Compound; Space group; System; Theory; Remark; Result; experiment
LaMn2Ni3; P6/mmm; -; revPBE; doubtful: it includes the strain energy of another functional's geometry; formation energy per atom -0.14 eV/atom; -
Pd2AuNiGe2; P-6m2; on the lattice of Pd2CoNiGe2; DFT (PBEsol); -; "mean nearest-neighbor separation 2.435 Å; Au-site bond length averaged over the 3 nearest neighbours 2.349 Å"; -
ScIn2BN4; P3m1; -; HSE06 hybrid DFT; -; calculated minimum vertical band gap 1.655 eV; -
Ga5AlP6; Cm; -1% biaxial strain parallel to (001); DFT (PBEsol); -; average volume per atom 19.8 Å³/atom; -
NiCuIn; P63/mmc; -; DFT (PBEsol); -; formation energy per atom 0.05 eV/atom; -
InScN2; P3m1; -; PET-MAD-S 1.6 (machine-learned potential); -; "Hill shear modulus 46.72 GPa; Hill-averaged Young's modulus 125.3 GPa; C11 220.7 GPa; C12 116.0 GPa; C13 106.3 GPa; C33 135.5 GPa"; -
Y2ScInN4; R3m; -3% biaxial strain parallel to (0001); DFT (PBEsol); -; "hole effective mass (harmonic mean over directions) 0.415 mₑ; E(ε) − E(0) 31.52 meV atom⁻¹; mean in-plane stress σ∥ (positive = tensile) -13.31 GPa"; -
Cu4PdNiSn2; Pmm2; -1% biaxial strain parallel to (001); r2SCAN meta-GGA; -; "mean density of states in a window of roughly ±0.2 eV centred on EF 0.367 states/eV per atom; E(ε) − E(0) 1.820 meV atom⁻¹; mean in-plane stress σ∥ (positive = tensile) -2.041 GPa"; -
SrO2; I4/mmm; -; WC; doubtful; electron effective mass 0.97 mₑ; -
GaSe; -; sheet, +0.5% uniaxial strain along a shortest lattice vector; DFT-LDA; doubtful; hole effective mass (harmonic mean over directions) 3.053 mₑ; -
rock-salt VC; Fm-3m; at 10 GPa; PET-MAD-S 1.6 (machine-learned potential); -; average volume per atom 8.6 Å³/atom; VC (Fm-3m) at ambient pressure: volume 9.14 Å³/atom (diffraction)
cubic PbZrO3; Pm-3m; -; DFT-LDA; doubtful; hole effective mass (harmonic mean over directions) 0.443 mₑ; -